DFT results

According to HSE03, monoclinic Pb3ZnSTe2Se [Pm] (uniaxial strain ∥ [001]: +1.2%) has a calculated band gap of 1.09 eV.

According to r2SCAN, orthorhombic Ta2O5 (ditantalum pentoxide) [Pmmn] has a calculated band gap of 2.86 eV. In the lab, Ta2O5 (phase not stated) shows a band gap of 4.0 eV.

According to r2SCAN, Mg2RhAl3 [P63/mmc] has a calculated band gap of 0.00 eV.

According to N12-SX, tetragonal Ge (germanium) [P4_32_12] ((001) biaxial strain, ε∥ = +3%, ε⊥ = 0) has a calculated band gap of 0.63 eV.

According to AM05, triclinic InGa2AlSb3As [P1] has a calculated band gap of 0.20 eV.

At the PBEsol0 level, orthorhombic CdHgSTe [Pmm2] (-0.8% (001) biaxial strain) (remark: doubtful: the run may have ended in a false, metastable or unconverged electronic or spin state) shows a calculated band gap of 0.21 eV.

According to PBEsol, InBiS3 [Pnma] has a calculated band gap of 1.37 eV. Experimentally, InBiS3 (Pnma) has a band gap of 1.3 eV (film, 500 nm, optical absorption).

At the rVV10 level, Ga2Se3 [Pnma] (on the lattice of Sb2Se3) shows a calculated band gap of 0.22 eV. Experimentally, unstrained Ga2Se3 (phase not stated) has a band gap of 2.0 eV.

According to PBEsol+DMFT, tetragonal FePd3Al4 [P4/mmm] has a calculated band gap of 0.00 eV.

At the HLE16 level, CsKRb2Li4Te4 [I4mm] (-1.5% biaxial strain in the (001) plane) shows a calculated band gap of 3.67 eV.

According to r2SCAN+rVV10, orthorhombic HfZr2Ti3Nb3Pd3 [Cmm2] has a calculated band gap of 0.00 eV.

According to N12-SX, tetragonal Mg2PAt [I-42d] has a calculated band gap of 2.60 eV.

According to HISS, tetragonal LiY2AuO2Te2 [P-4m2] (uniaxial strain ∥ [100]: +0.8%) has a calculated band gap of 1.66 eV.

At the HSE12 level, C15 TiCr2 (+2.25% [001]/[110] shear strain) shows a calculated band gap of 0.00 eV.

According to r2SCAN, rhombohedral SrMg2TeO6 [R-3] has a calculated band gap of 3.82 eV.

At the HSE06 level, cubic W (wolfram) [Pm-3n] (+2.4% (110) biaxial strain) shows a calculated band gap of 0.00 eV. In the lab, unstrained W (β, Pm-3n) shows a band gap of 0 eV (a metal, no gap).

According to r2SCAN, tetragonal Ni6Ga4MgAl [I4/mmm] has a calculated band gap of 0.00 eV.

At the LDA level, rutile tin(IV) oxide [P4_2/mnm] ((100) biaxial strain, ε∥ = +3%, ε⊥ = 0) (remark: doubtful: the gap is so narrow that the bands may be crossed or inverted) shows a calculated band gap of 0.06 eV. As measured, unstrained SnO2 (rutile, P42/mnm) has a band gap of 3.5 eV.

According to PBEsol+DMFT, trigonal HfV2S4Se2 [P-3m1] (keeping the TiV2S4Se2 lattice) has a calculated band gap of 0.00 eV.

At the HLE16 level, tetragonal Hg4SeTe3 [I-42m] (keeping the Cd4SeTe3 lattice) shows a calculated band gap of 0.00 eV.

According to MS2, Li3Ga [Fm-3m] (-3.6% biaxial strain in the (110) plane, other dimensions held) has a calculated band gap of 0.00 eV.

At the HSE06 level, hexagonal RbBrF2 [P6_3/mmc] shows a calculated band gap of 4.63 eV.

At the HSE06+D3(BJ) level, orthorhombic Al2SSe2 [Imm2] shows a calculated band gap of 3.21 eV.

According to HSE12, tetragonal LaCoNiP2 [I-4m2] (+1% (001) biaxial strain) (remark: doubtful: it relaxed to a cell whose proportions differ from the given one's by over 8%) has a calculated band gap of 0.00 eV.

At the DD-r2SCANH level, monoclinic La4Si3GeO14 [Pm] shows a calculated band gap of 7.89 eV.

At the PBE0 level, trigonal CdHg2SeTe2 [P3m1] shows a calculated band gap of 0.66 eV.

According to DD-r2SCANH, Sc4In3N7 [R3m] (-3% uniaxial strain along [0001]) has a calculated band gap of 2.03 eV.

According to PBEsol, rhombohedral Ba2AlBiO6 [R-3] (keeping the Ba2ScBiO6 lattice) has a calculated band gap of 0.00 eV.

According to rVV10, IrBr3 [C2/m] has a calculated band gap of 1.23 eV.

At the B1WC level, tetragonal AgAlSe2 (silver aluminium diselenide) [P-4m2] shows a calculated band gap of 1.75 eV. As measured, AgAlSe2 (chalcopyrite, I-42d) has a band gap of 2.55 eV.

At the HSE06 level, tetragonal HfPdAgSi2 [I-4m2] (keeping the HfPdCuSi2 lattice) shows a calculated band gap of 0.00 eV.

According to HSE06, orthorhombic La2ScSn2 [Immm] has a calculated band gap of 0.00 eV.